DFT results

Pu2Pt2Ge in P4/mbm, tetragonal by HISS (remark: not the ground state) -> density of states within about 0.2 eV of the Fermi level 0.386 states/eV per atom, spin polarisation near the Fermi level 25.34 %, largest spin moment on one atom 4.715 μB
PbGeAs2O8 in C2/m, monoclinic by SevenNet-l3i5 (machine-learned potential) -> shear modulus (Hill average) 38.67 GPa, Young's modulus (Hill average) 95.39 GPa, Poisson's ratio (Hill average) 0.233, longitudinal speed of sound in a polycrystal 4.497 km/s, transverse speed of sound in a polycrystal 2.652 km/s, elastic Debye temperature 362.7 K
NiAs-type TiTe in P63/mmc, at 4.5 GPa by r2SCAN -> change in volume -4.607 %
ordered Zn0.5Hg0.5Se in P21/m, monoclinic by r²SCAN+rVV10 -> volume 25.8 Å³/atom
WCo2Ni in P4/mmm, tetragonal by HSE06 -> mean Fermi velocity 4.581 10⁵ m/s
K2AuCuSe2 in C2/m, monoclinic, -1.5% biaxial strain in the (010) plane by HSE06 -> longest distance from K to its first shell of neighbours 3.637 Å, strain normal to the (010) plane 0.999 %
SrHfPb2O6 in F-43m, cubic, on the lattice of CaHfPb2O6 by r2SCAN -> median energy of the optical transitions 7.106 eV
Y3Ni2MnAl3 in P-62m, hexagonal by r2SCAN -> density of states within about 0.2 eV of the Fermi level 0.622 states/eV per atom, spin polarisation near the Fermi level 19.26 %, largest spin moment on one atom 3.167 μB
hexagonal Laves phase Mn2Co3Ge in P63/mmc, hexagonal by PET-OMat-S (machine-learned potential) -> volume 12.5 Å³/atom
La2Pt4Al3Si in P-4m2, tetragonal by PET-OMat-S (machine-learned potential) -> bulk modulus 118 GPa
TiTe3 in P4/mmm, +1% biaxial strain in the (110) plane by SCAN+rVV10 -> net magnetic moment 0.50 μB/atom
In2Ga3As5 in Imm2, +2% biaxial strain in the (001) plane by WC -> volume 25.9 Å³/atom
H3Te2 in P1, triclinic by rev-vdW-DF2 -> hole mass (harmonic mean over directions) 0.390 m_e, shear modulus (Hill average) 5.43 GPa, Young's modulus (Hill average) 13.56 GPa, Poisson's ratio (Hill average) 0.249
HfCo4Ge3 in I4/mmm by rMS-RPBEl -> density of states within about 0.2 eV of the Fermi level 0.521 states/eV per atom, spin polarisation near the Fermi level -10.45 %, largest spin moment on one atom 0.622 μB
double perovskite Ba2MoNiO6 by PBEsol (remark: not the ground state) -> volume 12.7 Å³/atom; vs measured: volume 13.03 Å³/atom (diffraction)
TiFe4Ir in F-43m, cubic by r2SCAN (remark: doubtful) -> elastic Debye temperature 424.8 K
CaTiP2O8 in C2/m, monoclinic by WC -> calculated band gap 2.40 eV
CaY2Au2AgIn3 in Imm2, orthorhombic by r2SCAN -> density of states within about 0.4 eV of the Fermi level 0.412 states/eV per atom, energy relative to the Amm2 order -3.067 meV/atom
Ti2Fe2Ir2SnAl in P-4m2, -1% uniaxial strain along [110] by HSE06 -> volume 14.0 Å³/atom
Ge3Si4C3 in Cm by PET-OMAD-S (machine-learned potential) -> volume 14.2 Å³/atom
Pt5Au3 in R-3m, rhombohedral, on the lattice of Pt5Pd3 by r2SCAN (remark: doubtful) -> density of states within about 0.2 eV of the Fermi level 0.733 states/eV per atom
TaRe3Se6Te2 in P-6m2, hexagonal by rev-vdW-DF2 -> formation energy -0.12 eV/atom
BeCdHgSe3 in Cm, monoclinic by HSE06 -> elastic Debye temperature 222.6 K
Ca4FeNi2C5 in C2/m, monoclinic, +1.5% biaxial strain in the (001) plane by PBEsol (remark: not the ground state) -> net magnetic moment 0.14 μB/atom
Ta2WSnS8 in Cm, monoclinic, at 4 GPa by r²SCAN+D3(BJ) -> volume 18.5 Å³/atom
FePt3 in I4/mmm, tetragonal, -1.5% biaxial strain in the (001) plane by r²SCAN+rVV10 -> density of states within about 0.2 eV of the Fermi level 0.809 states/eV per atom, mean Fermi velocity 3.315 10⁵ m/s, spin polarisation near the Fermi level -20.15 %, largest spin moment on one atom 3.464 μB, orbital moment of the most magnetic element 0.094 μB, energy relative to the unstrained cell 6.558 meV/atom; vs measured: unstrained FePt3 (Pm-3m): ordered moment 3.3 μB (for Fe)
ordered Ge0.2Si0.8 in I-4m2, tetragonal by PET-MAD-S 1.6 (machine-learned potential) -> volume 20.6 Å³/atom
ordered Zr0.25Ti0.75Se3 in Cm, monoclinic, +1% uniaxial strain along [100], other dimensions held by rev-vdW-DF2 -> density of states within about 0.4 eV of the Fermi level 0.232 states/eV per atom, energy relative to the unstrained cell 0.627 meV/atom, uniaxial stress, positive in tension 0.976 GPa
BaBiSe2F in P4/nmm, tetragonal, +1.5% uniaxial strain along [110] by r2SCAN (remark: doubtful: two programs disagree under PBEsol) -> hole mass (harmonic mean over directions) 0.371 m_e
HoAs2O4Cl in P4/mmm, tetragonal by SevenNet-0 (machine-learned potential) -> formation energy -1.80 eV/atom
pyrite-type IrO2, +3% biaxial strain in the (001) plane by PBEsol -> volume 10.0 Å³/atom; vs measured: unstrained IrO2 (P42/mnm): volume 10.68 Å³/atom (diffraction)
FeTi2Si2 in P4/mbm, +1.5% biaxial strain in the (100) plane, other dimensions held by r2SCAN -> density of states within about 0.2 eV of the Fermi level 0.441 states/eV per atom, spin polarisation near the Fermi level -19.80 %, largest spin moment on one atom 2.367 μB